DFT results

According to r²SCAN, tetragonal GaTh(001) (space group I41/amd, #141) (slab: large) has a r²SCAN ΔE_ads(H) of -0.51 eV, a r²SCAN ΔE_ads(N) of -1.66 eV and an E_ads(H) − E_ads(N) (r2SCAN) of 1.15 eV.
At the r²SCAN level, orthorhombic CuRu2Pr3 (space group Pnma, #62) (spin-unpolarized) shows a ρ of 8.26 g/cm3 and a DOS(E_F) of 0.466 per eV per atom.
At the r2SCAN, of the electrons alone, at long wavelengths level, CaYMgTaO6 (space group Pc) shows a n_max − n_min of 0.040 and a refraction index of 2.000.
At the HSE level, monoclinic Nb2MgO6 (space group C2/c, #15) shows a computed direct band gap of 4.23 eV, a ρ of 4.44 g/cm3 and a signed distance to the hull of all other phases (positive above) of 45 meV/atom. As measured, Nb2MgO6 (Pbcn) has an optical gap of 4.2 eV (single crystal, 15 K, optical absorption edge). As measured, Nb2MgO6 (columbite, Pbcn) has a density of 5.04 g/cm³.
At the HSE level, tetragonal B4AsP3 (space group I-42m, #121) shows a computed direct band gap of 2.06 eV and a computed band gap in the presence of spin-orbit coupling of 1.87 eV.
At the r2SCAN+rVV10 level, orthorhombic ZrBeTe (space group Cmcm, #63) shows a shear modulus of 40 GPa and a Young modulus of 96 GPa.
According to r²SCAN, AlGe (space group P-1) has a ΔE_f of 0.1 eV per atom.
According to r²SCAN, tetragonal Ga4VSc (space group I-4m2, #119) has a ρ of 6.42 g/cm3, a signed distance to the hull of all other phases (positive above) of 113 meV/atom, a cohesive energy of 3.71 eV per atom and a DOS(E_F) of 0.39 per eV per atom.
According to r2SCAN+rVV10, InSbSe (space group Pm) has a shear modulus of 11 GPa and a Young modulus of 28 GPa.
According to r2SCAN+rVV10, Ruddlesden-Popper Sr2TiO4 (space group I4/mmm) has a computed E_g of 2.4 eV. Measurements on it find a band gap of 3.52 eV (powder, 295 K, diffuse reflectance).
At the r²SCAN level, epsilon-NbN(10-12) (space group P63/mmc, #194) shows a surface formation energy of 1.7 J/m².
At the r2SCAN+rVV10 level, monoclinic Bi4Sn2Pt3Rh3 (space group C2/m, #12) shows an average volume per atom of 21 Å3/atom.